Computed values

L21 AlTiCo2 by revTPSS => volume per atom 12.0 Å^3/atom
iridium trisilicide (space group P63mc) by BLYP => volume per atom 17.1 Å^3/atom [expt.: volume 13.57 Å³/atom (diffraction)]
millerite (nickel(II) sulfide) by rVV10 => volume per atom 14.3 Å^3/atom [expt.: volume 13.96 Å³/atom (diffraction)]
Th3P4-type Nd3Te4 by rev-vdW-DF2 => volume per atom 30.4 Å^3/atom [expt.: volume 29.95 Å³/atom (diffraction)]
mercury telluride (space group F-43m) by PBE0 => volume per atom 35.2 Å^3/atom [expt.: volume 33.85 Å³/atom (diffraction)]
AgTi2 (space group I4/mmm) by B3LYP => volume per atom 17.6 Å^3/atom
orthorhombic palladium monogermanide by r²SCANh => volume per atom 16.0 Å^3/atom [expt.: volume 15.75 Å³/atom (diffraction)]
tolbachite (copper(II) chloride) by r²SCAN+U+rVV10 => volume per atom 21.1 Å^3/atom [expt.: volume 21.92 Å³/atom (diffraction)]
elpasolite cesium sodium bismuth chloride by r²SCAN+D4 => volume per atom 31.8 Å^3/atom [expt.: volume 31.87 Å³/atom (298 K, diffraction)]
cubic Laves phase lanthanum dialuminide (space group Fd-3m) by revPBE+D3 => volume per atom 21.3 Å^3/atom
chalcopyrite copper iron sulfide by revTPSS => volume per atom 17.7 Å^3/atom [expt.: volume 18.22 Å³/atom (diffraction)]
orthorhombic barium iodide by vdW-DF-cx => volume per atom 40.5 Å^3/atom [expt.: volume 42.18 Å³/atom (diffraction)]
Cd12Ge17B8O58 (space group P-4) by r²SCANh => volume per atom 11.0 Å^3/atom [expt.: volume 11.02 Å³/atom (293 K, diffraction)]
cesium arsenide (space group P63cm) by RPBE => volume per atom 56.0 Å^3/atom [expt.: volume 46.77 Å³/atom (293 K, diffraction)]
Cu3Bi6S10I (space group Pnma) by vdW-DF3-opt2 => volume per atom 23.8 Å^3/atom [expt.: volume 23.98 Å³/atom (296 K, diffraction)]
CoLaGe3 (space group I4mm) by vdW-DF3-opt2 => volume per atom 18.5 Å^3/atom [expt.: volume 18.67 Å³/atom (diffraction)]